DFT results

crystal, symmetry, case, expt., theory, remark, result
Er3Co2Ge4, C2/m, -, -, DFT-r2SCAN, -, density 9.23 g/cm³; energy above competing phases 5 meV/atom; states at Fermi level 0.46 per eV per atom
rhombohedral Bi2Ge3Se6, "R-3m, no. 166", -, -, DFT-HSE06, -, calculated least direct gap 0.54 eV; calculated band gap with spin-orbit coupling 0.15 eV
cubic sodium calcium nickel hydride (NaCaNiH6), "F-43m, no. 216", -, -, DFT-r2SCAN, -, shear modulus 32 GPa; Young's modulus 77 GPa
monoclinic N2H8S5, "P21/c, no. 14", -, volume 13.35 Å³/atom (diffraction), r²SCAN+rVV10, -, volume 12.8 Å³/atom
triclinic magnesium vanadium oxide (MgV3O8), "P1, no. 1", -, -, DFT-r2SCAN, -, shear modulus 60 GPa; Young's modulus 158 GPa
PbSn3Te4, Pm-3m, -, -, r²SCAN+rVV10, -, density 6.88 g/cm³; energy above competing phases 5 meV/atom; cohesive energy 3.27 eV/atom
hexagonal niobium nitride (Nb5N6), "P63/mcm, no. 193", -, -, DFT-r2SCAN, -, density 7.45 g/cm³; energy above competing phases -33 meV/atom; cohesive energy 6.82 eV/atom; states at Fermi level 0.41 per eV per atom
orthorhombic rubidium indium telluride (RbInTe), "Cmcm, no. 63", -, -, DFT-HSE06, -, calculated least direct gap 0.14 eV; calculated band gap with spin-orbit coupling 0.11 eV
rhombohedral Al2CS, "R-3m, no. 166", "scheme: MBD-FI, parts: layers", -, HSE06 without dispersion (on r²SCAN+rVV10's structures), -, exfoliation energy in HSE06 without a dispersion term -2.4 meV/Å²
rhombohedral Sc2GeTe, "R-3m, no. 166", -, -, r²SCAN+rVV10, -, shear modulus 47 GPa; Young's modulus 115 GPa
monoclinic diphosphorus tetrachloride, "P21/c, no. 14", -, -, "G₀W₀@r²SCAN, before the exciton", -, "calculated band gap by G0W0, before the exciton 4.01 eV"
tetragonal Be4Te3Se, "P-4m2, no. 115", -, -, r²SCAN+rVV10, -, shear modulus 46 GPa; Young's modulus 111 GPa
orthorhombic zirconium tin selenide (ZrSn2Se4), "Pbam, no. 55", -, -, r²SCAN+rVV10, -, density 5.36 g/cm³; energy above competing phases 37 meV/atom; cohesive energy 4.28 eV/atom
monoclinic Mg3TeSe2, "Cc, no. 9", -, -, "diffusion Monte Carlo on cohesion (with LDA's fixed nodes, against r²SCAN+rVV10)", -, correction by diffusion Monte Carlo to the cohesive energy -0.09 eV per atom
β-aluminum titanate, -, -, -, DFT-r2SCAN, -, bulk modulus 203 GPa
monoclinic titanium tritelluride, "P21/m, no. 11", (1 0 -3) surface, -, r²SCAN+rVV10, perhaps lowered by a distortion, surface energy 0.26 J/m2